Computed values

Within PBE, MoNbN₂ in P6̄m2 (under uniaxial strain of +0.8% in the [0001] direction) is found to have a calculated band gap of 0.00 eV. MnPtNi₆ in P4/mmm (lattice fixed to that of MnCoNi₆) was studied in PBEsol, where its calculated band gap equals 0.00 eV. BiRuLa₂O₆ in R3 was studied in HSE06, where its calculated band gap equals 0.00 eV. Within PBEsol, IrCoAl4 in P4/mmm is found to have a calculated band gap of 0.00 eV. An atomically thin sheet of GeS (+1.5% in-plane biaxial strain) was studied in WC, where its calculated band gap equals 1.79 eV. Within PBE+D3, K2AgLuCl6 in Fm-3m is found to have a calculated band gap of 3.43 eV. Hf₄CN₃ in Cmmm ((001) plane strained biaxially by +1%, remaining dimensions unchanged) was studied in PBE, where its calculated band gap equals 0.00 eV. Within BLYP+U, ordered CuAlSe₁.₅Te₀.₅ in C2 is found to have a calculated band gap of 1.34 eV. NbGe₂Sb in R3m (lattice fixed to that of VGe₂Sb) was studied in PBEsol, where its calculated band gap equals 0.00 eV. Within PBE+D3(BJ), CdZnAl4O8 in Cm (+2.25% shear strain between [010] and [100]) is found to have a calculated band gap of 2.05 eV. Within LDA, BaZnF₄ in R3̄m (external pressure of 15 GPa) is found to have a calculated band gap of 4.98 eV. Within vdW-DF2, Ti₃VB₄ in Pm ((001) plane strained biaxially by +3%, remaining dimensions unchanged) is found to have a calculated band gap of 0.00 eV. ordered GaSe₀.₇₅S₀.₂₅ in R3m (-0.8% isotropic strain within the (0001) plane) was studied in r2SCAN, where its calculated band gap equals 1.50 eV. PbHfO3 in Amm2 (on the lattice of PbTiO3) was studied in PBE, where its calculated band gap equals 2.64 eV. In experiments on unstrained PbHfO3 (perovskite, Pbam), the band gap is 3.4 eV (optical measurement). ordered NbAs₀.₅P₀.₅ in Pc (+3% isotropic strain within the (001) plane) was studied in PBEsol, where its calculated band gap equals 0.00 eV. Within HSE06, an atomically thin sheet of ordered Hf₀.₂₅Zr₀.₇₅S₂ is found to have a calculated band gap of 2.01 eV. Within r2SCAN, wurtzite-derived MgGeN₂ (+2% isotropic strain within the (100) plane) is found to have a calculated band gap of 3.32 eV. Measurements on MgGeN2 (Pna21) find a band gap of 4.28 eV (film, optical transmittance). Within PBE+D3(BJ), AgBiSCl₂ in Cmcm is found to have a calculated band gap of 1.12 eV. Al₂NCl in P3m1 (lattice fixed to that of Ga₂NCl) was studied in HSE06, where its calculated band gap equals 0.00 eV. CuSbCl₄ in P2/m (lattice fixed to that of CuSbBr₄) was studied in HSE06, where its calculated band gap equals 1.16 eV. AlPS4 in I222 (+1.6% biaxial strain in the (001) plane) was studied in HSE06, where its calculated band gap equals 3.49 eV. Within optB88-vdW, WPtS₄ in P2/m is found to have a calculated band gap of 0.00 eV. Within r2SCAN, ordered Ca₀.₅Ba₀.₅Hf₀.₅Zr₀.₅O₃ in Pm (+3% [100] uniaxial strain, lateral dimensions fixed) is found to have a calculated band gap of 4.13 eV. h-BN in P63/mmc was studied in GW (G₀W₀@LDA), where its calculated band gap equals 4.93 eV. In the lab, it shows a band gap of 6.4 eV (hexagonal, approximate). ordered W₀.₅Mo₀.₅Se₂ in P6̄m2 was studied in r2SCAN, where its calculated band gap equals 0.89 eV. Experimentally, W0.5Mo0.5Se2 (monolayer, P63/mmc) has an optical gap of 1.57 eV (monolayer, 300 K, photoluminescence). Ba₂TiSnO₆ in Fm3̄m (+2.25% isotropic strain within the (110) plane) was studied in HSE06, where its calculated band gap equals 3.89 eV. Within HSE06@PBE, Cd4S3Se in P3m1 (at 3 GPa) is found to have a calculated band gap of 1.74 eV. Within r²SCAN+rVV10, HfPtS4 in P3m1 is found to have a calculated band gap of 1.05 eV. Within HSE06, PbMgSSe in P4/mmm is found to have a calculated band gap of 0.00 eV. Si2N2O in Cmc21 (+1% biaxial strain in the (001) plane) was studied in PBE0@PBE, where its calculated band gap equals 7.00 eV. CeMo₂CSi₂ in P4/mmm was studied in PW91, where its calculated band gap equals 0.00 eV. As measured, it has a band gap of 0 eV (a metal, no gap). Ti₃GeO₈ in P4/mmm was studied in r2SCAN, where its calculated band gap equals 0.72 eV.